First-principles data

formula  symmetry  case  theory  remark  result  expt.
LaMo2Si2C  P4/mmm  -  DFT (r2SCAN)  -  lattice constant a 4.239 Å; c lattice constant 5.477 Å; D_calc 6.734 g/cm3; average distance from each atom to its closest neighbor 2.336 Å; La–neighbour distance averaged over the 2 closest atoms 2.738 Å  -
Ag2SiSe3  Cmc21  (010) surface, 10.8 Å film  DFT (r2SCAN)  -  electron affinity 4.10 eV  -
Rb2Al2Se3S  Pm  -  PET-MAD-S 1.6 (machine-learned potential)  -  ΔH_mix relative to RbAlS2 (Ama2) and RbAlSe2 (Ama2) -2.553 meV/atom  -
MoNi7  Fm-3m  neutral antisite Mo on the Ni sublattice (next to 12 Ni), 32-atom cell, Ni-rich  hybrid DFT (HSE06)  doubtful: it includes the strain energy of another functional's geometry  energy of formation 1.03 eV  -
Zr4PtCu  P4/mmm  neutral vacancy on the Cu sublattice, 24-atom cell  DFT (r2SCAN)  -  mean outward displacement of first-shell atoms from the defect site -0.047 Å; maximum host-atom displacement 0.047 Å  -
Mn3WO6  R3  -  hybrid DFT (HSE06)  -  lattice constant a 5.314 Å; c lattice constant 14.10 Å  a = 5.323, c = 14.059 Å (Ni3TeO6-type, 290 K, hexagonal setting, combined synchrotron X-ray and neutron powder Rietveld refinement)
LiAuC2  P-6m2  -  DFT (PBEsol)  doubtful: two programs disagree under PBEsol  formation energy per atom 0.29 eV atom⁻¹  -
Hf3Sb  P1  -  DFT (r2SCAN)  -  average DOS within approximately ±0.4 eV of the Fermi level 0.612 states/eV per atom  -